At the rigid-ion Morse (force field) level, GeSiO4 (space group P21/c) (-1% uniaxial strain along [001]) shows an energy relative to the unstrained structure of 1.109 meV atom⁻¹ and a uniaxial tensile stress (negative in compression) of -3.888 GPa.

According to DFT-PBEsol, GeO₄Ti (space group P4̄2₁m) (remark: doubtful: it includes the strain energy of another functional's geometry) has a heat of formation of -2.38 eV atom⁻¹.

According to DFT-r2SCAN, AgIn (space group R3̄m) has a volume per atom of 20.8 Å3/atom.

At the TPSS level, GePd₄Si₃ (space group P2₁/m) shows a volume per atom of 15.0 Å3/atom.

According to PET-OMAD-S (machine-learned potential), Al₂Ga₃InN₆ (space group P3m1) has a G_VRH of 91.77 GPa, an aggregate Young's modulus Y (VRH) of 234.2 GPa, an elastic modulus C11 of 305.2 GPa, an elastic modulus C12 of 119.4 GPa, an elastic modulus C13 of 91.95 GPa and an elastic modulus C33 of 350.7 GPa.

At the EAM (force field) level, Al₆TaTi (space group Cmmm) ((001)-plane biaxial strain: -1.5%) (remark: doubtful: it relaxed to a cell whose proportions differ from the given one's by over 8%) shows a volume per atom of 16.5 Å3/atom.

According to DFT-r2SCAN, C₆Si₅Sn (space group Cm) ((001)-plane biaxial strain: -2.4%) has a longest Sn bond length in the first coordination shell of 2.117 Å and a lattice strain perpendicular to the (001) planes of 1.128 %.

At the DFT (LDA) level, CdEu₂Hg (space group Fm3̄m) (lattice fixed to that of Eu₂HgIn) shows a calculated energy gap of 0.00 eV.

According to PET-OMAD-S (machine-learned potential), zirconium disulfide (space group Pca2₁) has a volume per atom of 19.5 Å3/atom.

At the SevenNet-0 (machine-learned potential) level, ScGaAl2O6 (space group R3) shows a frequency of the lowest Γ-point optical mode (negative values denote imaginary frequencies) of 195.7 cm⁻¹.

According to PET-OMat-S (machine-learned potential), CuInNiPd (space group F4̄3m) (remark: without LO-TO splitting) has a highest-frequency Γ mode without LO–TO splitting of 197 cm⁻¹.

At the PET-OMat-S (machine-learned potential) level, Be₂MgP₂ (space group P3̄m1) (lattice fixed to that of MgBe₂As₂) shows a frequency of the lowest Γ-point optical mode (negative values denote imaginary frequencies) of 130.0 cm⁻¹.

At the DFT-PBEsol level, FeHO₂ (space group P1̄) shows a harmonic mean of the directional hole effective masses of 1.044 mₑ and a max. atomic spin moment m_s of 3.625 Bohr magnetons. Experimentally, FeHO2 (Pnma) has an ordered moment of 3.8 μB (powder, for Fe, quoted from Bocquet and Kennedy).

At the DFT-r2SCAN level, a two-dimensional structure of ReS₄W shows a DOS within ~0.2 eV of E_F of 0.515 states/eV per atom.

According to PBEsol+D3, kyanite (Al₂O₅Si) (space group P1̄) (under 4.5 GPa) has a CBM effective mass of 0.41 mₑ.

At the DFT-PBEsol level, Ag₉BiIn₂ (space group P2/m) shows a heat of formation of -0.02 eV atom⁻¹.

According to DFT-PBEsol, In2GaPAs2 (space group Imm2) has a length of lattice vector a of 4.134 Å, a unit-cell edge length b of 4.153 Å, a unit cell dimension c of 17.71 Å, a density ρ of 5.244 g/cm^3 and a ⟨d_NN⟩ of 2.514 Å.

According to DFT-PBE, IrO₅W (space group Amm2) (uniaxially strained by -1% along [010]) has a DOS within ~0.2 eV of E_F of 0.236 states/eV per atom.

According to r²SCAN+rVV10, AsB₂N (space group C2/m) (remark: doubtful: the cells may differ in a second way, such as a distortion that only some of them made, so their differences needn't come from the stated change) has a DOS within ~0.2 eV of E_F of 0.127 states/eV per atom.

According to DFT-PBEsol, Ge₆Si₅Sn (space group C2) (uniaxially strained by +3% along [010]) has a length of lattice vector a of 12.51 Å, a unit-cell edge length b of 5.812 Å, a unit cell dimension c of 7.917 Å, a density ρ of 4.226 g/cm^3, a ⟨d_NN⟩ of 2.430 Å and a minimum first-shell distance around Sn of 2.600 Å.

At the SevenNet-0 (machine-learned potential) level, FNbSe₂ (space group Amm2) (remark: without LO-TO splitting) shows a highest-frequency Γ mode without LO–TO splitting of 546 cm⁻¹.

According to PBE+U, GeHfO₄ (space group Cmmm) has a CBM effective mass of 0.34 mₑ.

According to DFT-PBEsol, O₈ScTa₂Y (space group P2) ((001)-plane biaxial strain: +1%) (remark: doubtful) has a harmonic mean of the directional hole effective masses of 2.788 mₑ.

According to PBEsol+U, NaCuO (space group I4/mmm) (remark: doubtful) has a harmonic mean of the directional hole effective masses of 5.186 mₑ.

According to r²SCAN+SOC, BiLa₄Sb₃ (space group Pm3̄m) (uniaxially strained by -2.25% along [001]) has an energy relative to the unstrained structure of 7.484 meV atom⁻¹ and a uniaxial tensile stress (negative in compression) of -3.188 GPa.

At the PET-OMAD-S (machine-learned potential) level, HgInGaTe4 (space group I-4) (+0.75% biaxial strain in the (001) plane) shows a volume per atom of 33.4 Å3/atom.

According to DFT-r2SCAN, S₁₀Ta₃V (space group P4mm) has a DOS within ~0.4 eV of E_F of 0.363 states/eV per atom, a spin polarization around the Fermi energy of 39.72 % and a max. atomic spin moment m_s of 1.348 Bohr magnetons.

At the SevenNet-0 (machine-learned potential) level, Ag₂AlCu₂ (space group I4mm) (ε_biax = -2.4% in the (001) plane, all other strains zero) shows an energy relative to the unstrained structure of 11.55 meV atom⁻¹ and an average in-plane stress (σ_xx + σ_yy)/2 (tensile > 0) of -5.448 GPa.

At the DFT-PBEsol level, AlC₄CrTi₆ (space group P6̄m2) ((0001)-plane biaxial strain: +1%) shows a net magnetization of 0.19 μB per atom.

According to DFT-PBEsol, GaN₂Sc (space group P3m1) has a calculated minimum vertical band gap of 2.274 eV.

According to PW91, a two-dimensional structure of tin disulfide (biaxial in-plane strain ε = +0.75%) has an energy relative to the unstrained structure of 1.163 meV atom⁻¹ and an average in-plane stress σ_2D (+ tensile, − compressive) of 0.601 N/m.

According to DFT-PBE, KO₂Sb (space group R3̄m) has a volume per atom of 17.1 Å3/atom.